First-principles data

Crystal & Symmetry & System & Functional & Remark & Theoretical E_g (direct) [eV] & experiment \\
\hline
BiVC₂ & R3m & - & GGA-PBE & - & 0.680 & - \\
PbMgS₂ & I4/mcm & - & HSE & - & 0.455 & - \\
ordered GeS₀.₅Se₀.₅ & P2₁/m & (001) biaxial strain, ε_∥ = +3.6%, ε_⊥ = 0 & HSE06@PBE & - & 1.767 & unstrained GeS0.5Se0.5 (alloy, Pnma): smallest direct gap 1.38 eV (polarised absorption and photoreflectance) \\
CdZnSSe & Pmm2 & at 1.5 gigapascals & HSE06@PBE & - & 2.006 & Cd0.5Zn0.5S0.5Se0.5 (wurtzite, P63mc): band gap 2.43 eV (film, 300 K, optical transmission) \\
zinc silicon nitride & R3m & - & PBE0 & - & 2.566 & - \\
Sc₅In₂N₇ & C2/m & (010) biaxial strain, ε = +1.6% & GGA-PBEsol & - & 0.851 & - \\
B4 zinc(II) oxide & - & - & HSE & - & 2.510 & band gap 3.37 eV (powder, 10 K, photoluminescence) \\
Al6Se7 & P21/m & +2% biaxial strain in the (100) plane, other dimensions held & GGA-PBE & doubtful: the gap is so narrow that the bands may be crossed or inverted & 0.035 & - \\
Cs₂Au₂Br₃Cl₃ & Fmm2 & - & r2SCAN+D3(BJ) & - & 0.490 & - \\
orthorhombic BTO & - & - & GW (G0W0@PBE) & - & 4.492 & BaTiO3 (P4mm): smallest direct gap 3.05 eV (298 K, optical absorption) \\
SnSi₂O₆ & C2 & - & HSE & - & 5.454 & - \\
ordered Sc₀.₈Ga₀.₂N & R3̄m & - & LDA & - & 1.236 & - \\